DFT results

[DFT-LDA] bismuth diselenide (BiSe2) (space group P-1, #2), 4 GPa (remark: doubtful: the gap is so narrow that the bands may be crossed or inverted): calculated minimum direct band gap = 0.160 eV
[DFT (PBEsol)] Ca3MgGa16 (space group Pm): calculated energy gap = 0.00 eV
[DFT (r2SCAN)] MnFe8Ni3 (space group Pmmm, #47), 5 GPa: mean density of states in a window of roughly ±0.4 eV centred on E_F = 0.639 states/eV per atom, spin polarization near E_F = -54.85 %, maximum site-projected spin moment = 3.459 μB
[r2SCAN-L] Ta4ReSe10 (space group Cm, #8): mean density of states in a window of roughly ±0.4 eV centred on E_F = 0.420 states/eV per atom
[r2SCAN+D3(BJ)] monosilane (SiH4) (space group C2/c, #15), 2 GPa: average electron effective mass = 0.56 mₑ
[hybrid DFT (HSE06)] fluorite calcium fluoride, +1% uniaxial strain parallel to [111]: mean atomic volume = 13.7 Å3/atom; vs experiment: unstrained CaF2 (Fm-3m): volume 13.59 Å³/atom (298 K, diffraction)
[DFT (PBEsol)] L12 AgCu3 (space group Pm-3m, #221): longitudinal wave velocity of the polycrystalline aggregate = 4.757 km/s, polycrystalline shear wave velocity = 2.294 km/s, Θ_D (elastic) = 329.0 K
[HLE17] Rb2PuCl6 (space group P-3m1, #164) (remark: doubtful): average electron effective mass = 2.58 mₑ
[DFT (PBEsol)] TiTa2NiSi4 (space group Pmm2, #25), 1.5 GPa: lattice constant a = 3.389 Å, unit cell dimension b = 7.392 Å, c-axis lattice parameter = 4.516 Å, D_calc = 8.526 g/cm³, average nearest-neighbour interatomic distance = 2.481 Å, shortest Ti–X distance (X in the first shell) = 2.572 Å
[DFT (r2SCAN)] Ni4Te3SO4 (space group I4mm, #107), without spin polarization: mean density of states in a window of roughly ±0.4 eV centred on E_F = 0.653 states/eV per atom
[DFT (PBEsol)] W4Ag (space group I4/m, #87): second-order elastic constant C33 = 383.8 GPa, second-order elastic constant C44 = 116.5 GPa, isotropic Poisson ratio (VRH) = 0.359, longitudinal wave velocity of the polycrystalline aggregate = 4.652 km/s, polycrystalline shear wave velocity = 2.183 km/s, Θ_D (elastic) = 290.8 K
[hybrid DFT (HSE06)] AgMg5 (space group I4/mcm): calculated energy gap = 0.00 eV
[hybrid DFT (HSE06)] Co2Pt2Cu3 (space group C2/m, #12), (001) plane strained biaxially by +0.75%: magnetic moment = 0.69 μB per atom
[DFT (r2SCAN)] Cu4Hg2SnGeSe8 (space group Amm2, #38): lattice constant a = 8.252 Å, unit cell dimension b = 8.251 Å, c-axis lattice parameter = 11.27 Å, D_calc = 6.397 g/cm³, average nearest-neighbour interatomic distance = 2.458 Å, shortest Se–X distance (X in the first shell) = 2.411 Å
[DFT (PBEsol)] Heusler VCo2Sn: second-order elastic constant C12 = 170.9 GPa, second-order elastic constant C44 = 105.9 GPa, maximum site-projected spin moment = 1.045 μB, isotropic Poisson ratio (VRH) = 0.338, longitudinal wave velocity of the polycrystalline aggregate = 5.673 km/s, polycrystalline shear wave velocity = 2.808 km/s
[DFT (PBEsol)] Pd5Si2 (space group C2/c), at 2 GPa: mean density of states in a window of roughly ±0.4 eV centred on E_F = 0.327 states/eV per atom
[WC] HfMnAu6 (space group C2/m, #12): magnetic moment = 0.53 μB per atom
[MS-PBEl] Sr2LiAuO4 (space group P4/mmm, #123): mean atomic volume = 14.4 Å3/atom
[DFT (PBEsol)] gallium sesquisulfide (Ga2S3) (space group I4_1md, #109): average electron effective mass = 0.27 mₑ
[hybrid DFT (HSE06)] Pb3HgS4 (space group P1, #1): calculated minimum direct band gap = 1.315 eV
[HSE06+D3] InSb3S2Te4 (space group Pm): mean atomic volume = 30.2 Å3/atom
[MS0] CrAsSiO (space group Pmmn, #59), ↑↑↓↓ spin order: magnetic moment = 0.00 μB per atom
[DFT-LDA] Na2TlPTe4 (space group I-42m) (remark: doubtful: it relaxed to a cell whose proportions differ from the given one's by over 8%): mean atomic volume = 30.9 Å3/atom
[PET-OMat-S (machine-learned potential)] ScPtCuIn (space group F-43m, #216): mean atomic volume = 17.3 Å3/atom